Computed values

nantokite (CuCl), substitutional Te impurity at the Cl site (Te(Cl)), 1 in every 16 substituted by MS2 → theoretical widest gap in the density of states around EF 0.887 eV, theoretical energy gap between occupied and unoccupied states 0.000 eV; vs observed: undoped CuCl (F-43m): band gap = 3.3 eV (at the zone centre)
Ga5P2As3 (space group R3m), (11-20)-oriented surface, t_film = 6.0 Å by DFT-r2SCAN (remark: doubtful: it includes the strain energy of another functional's geometry) → surface energy σ 0.82 J/m²
MoW2N3 (space group P-6m2), substitutional C impurity at the N site (C(N)) (next to 6 W), doped at 1 in 12, biaxially strained by +2% in the (0001) plane by DFT-PBEsol → near-Fermi-level density of states (DOS, window half-width ≈ 0.4 eV) 0.514 states/eV per atom
Zr2CO (space group P4/mmm), neutral Zr vacancy (V(Zr)) (next to 4 C and 2 O), periodic cell with 32 atoms by DFT-r2SCAN → average outward displacement of the defect's nearest neighbors 0.067 Å, maximum host-atom displacement 0.081 Å
In3GaAl2As6 (space group Pm) by PET-OMat-S (machine-learned potential) → heat of formation -0.31 eV per atom
PtZrSi2 (space group Pmc2_1), neutral Pt vacancy (V(Pt)), pure-element reservoirs, 32-atom supercell by LAK (remark: doubtful: it includes the strain energy of another functional's geometry) → E_form 2.21 eV
Fe2Ta (space group Fd-3m), neutral Fe vacancy (V(Fe)), periodic cell with 24 atoms by DFT-PBEsol (remark: doubtful) → cell spin magnetic moment 17.03 Bohr magnetons
In2Sc3N5 (space group R-3m), neutral In vacancy (V(In)), periodic cell with 30 atoms by DFT-PBEsol (remark: doubtful) → cell spin magnetic moment 0.018 Bohr magnetons, maximum site-projected spin moment 0.002 Bohr magnetons
baddeleyite-type TaNO by GLLB-SC → theoretical min. direct gap 3.716 eV; vs observed: smallest direct gap = 2.67 eV (powder, optical)
Cd3HgTe4 (space group Pm), neutral Hg vacancy, 32-atom cell by DFT-PBEsol → average outward displacement of the defect's nearest neighbors -0.289 Å, maximum host-atom displacement 0.312 Å
CdMg3 (space group Pm-3m), (111)-oriented surface, t_film = 5.0 Å by DFT-r2SCAN → theoretical band gap 0.00 eV
AlBAs2 (space group R3m), substitutional Si impurity at the As site (Si(As)) (next to 1 B), 1 in every 14 substituted by optB86b-vdW (remark: doubtful: it includes the strain energy of another functional's geometry) → substitution energy 1.25 eV
BiSb3S3Te3 (space group Cm), sheet, 1 layer by PBEsol+D3(BJ) (remark: doubtful) → E_vac − E_VBM 5.76 eV
monoclinic AlGaO3, substitutional Ti impurity at the Ga site (Ti(Ga)), x_Ti = 16.7% by DFT (LDA) → theoretical widest gap in the density of states around EF 3.329 eV, theoretical energy gap between occupied and unoccupied states 0.000 eV; vs observed: AlGaO3 (alloy, R-3c): band gap = 6.45 eV (film, XPS energy-loss onset)
Cd2SbPS6 (space group Cm), 2D sheet, 1-layer by PBE+D3 (remark: doubtful) → E_vac − E_VBM 6.28 eV
Ta2YLaO8 (space group C2) by DFT-PBEsol → average electron effective mass 1.34 m0
zinc-blende ZnS (space group F-43m), neutral Zn vacancy (V(Zn)), periodic cell with 32 atoms by DFT-PBEsol (remark: doubtful: the moment doesn't fit the electron count, so bands are partly filled on this k-mesh) → cell spin magnetic moment 0.880 Bohr magnetons, maximum site-projected spin moment 0.075 Bohr magnetons
AlBiGaScO6 (space group R3) by DFT-PBE → transverse elastic wave velocity in the polycrystal 3.277 km s⁻¹, Debye temperature from elastic constants 485.6 K
TiSe2, substitutional Sc impurity at the Ti site (Sc(Ti)) in a sheet, x_Sc = 25% by DFT-r2SCAN (remark: doubtful) → vacuum work function 6.24 eV
spinel Sn3N4 (space group Fd-3m), neutral Sn vacancy (6-fold site), 28-atom cell by DFT-HSE06 → theoretical energy gap between occupied and unoccupied states 0.000 eV, cell spin magnetic moment 4 Bohr magnetons, maximum site-projected spin moment 0.566 Bohr magnetons
CrCoS2Br2, neutral Co vacancy (V(Co)) in a sheet, periodic cell with 36 atoms by DFT-HSE06 (remark: doubtful) → cell spin magnetic moment 15 Bohr magnetons
Ge3Si3N8 (space group P-6) by DFT (LDA) → V/N 11.0 Å³ per atom
Na4ZnCdS4 (space group I222), (001) surface, 16.3 Å film by DFT (LDA) (remark: doubtful: it includes the strain energy of another functional's geometry) → surface energy σ 0.44 J/m²
BN (space group P-6m2), 2D sheet, 1-layer by HSE03 → EA 1.02 eV; vs observed: BN (cubic, F-43m): electron affinity = -0.3 eV